r2SCAN meta-GGA run on monoclinic AlGaP2S8 (No. 5) finished: ΔHf = -0.57 eV atom⁻¹
DFT (PBE) run on orthorhombic Al3B4N6P (No. 44) finished: unit-cell edge length a = 2.764 Å, b lattice parameter = 2.872 Å, c-axis lattice parameter = 30.33 Å, volumetric mass density = 3.299 g/cm3, average distance from each atom to its closest neighbor = 1.712 Å, minimum first-shell coordination distance d_min of B = 1.625 Å
GFN1-xTB (tight binding) run on orthorhombic TaWMo2S8 (No. 25) finished: volume = 17.1 Å³ per atom
PBE+U run on trigonal Re2Mn4O9 (No. 165) finished: ΔHf = -1.93 eV atom⁻¹
WC run on trigonal TiGe3C4 (No. 156) finished: reciprocal of the direction-averaged inverse hole effective mass = 0.518 m₀
vdW-DF-C09 run on cubic perovskite strontium stannate finished: volume = 13.7 Å³ per atom [lab value: SrSnO3 (Pnma): volume 13.13 Å³/atom (diffraction)]
HSE03 run on tetragonal MgScSe2I (No. 119), at 4.5 GPa finished: computed band gap = 2.48 eV
rSCAN run on tetragonal TaNbTe8 (No. 89) (remark: doubtful: it includes the strain energy of another functional's geometry) finished: ΔHf = -0.33 eV atom⁻¹
DFT (PBEsol) run on monoclinic GaAl5P6 (No. 8), uniaxial strain ε = -0.8% along [010] finished: volume = 20.3 Å³ per atom
DFT (PBEsol) run on monoclinic Ti4Nb4Si5Ge3 (No. 6), uniaxial strain ε = +1.5% along [100] finished: unit-cell edge length a = 8.936 Å, b lattice parameter = 3.528 Å, c-axis lattice parameter = 8.811 Å, volumetric mass density = 6.215 g/cm3, average distance from each atom to its closest neighbor = 2.577 Å, minimum first-shell coordination distance d_min of Ge = 2.543 Å
DFT (PBEsol) run on trigonal Cr3TaCN3 (No. 156) finished: volumetric mass density = 9.312 g/cm3, average distance from each atom to its closest neighbor = 2.038 Å, unit-cell edge length a = 2.761 Å, c-axis lattice parameter = 10.56 Å, average of the 6 shortest interatomic distances from the Ta site = 2.204 Å
PET-OMAD-S (machine-learned potential) run on Si2CGe (P3m1), at 4 GPa finished: volume = 13.9 Å³ per atom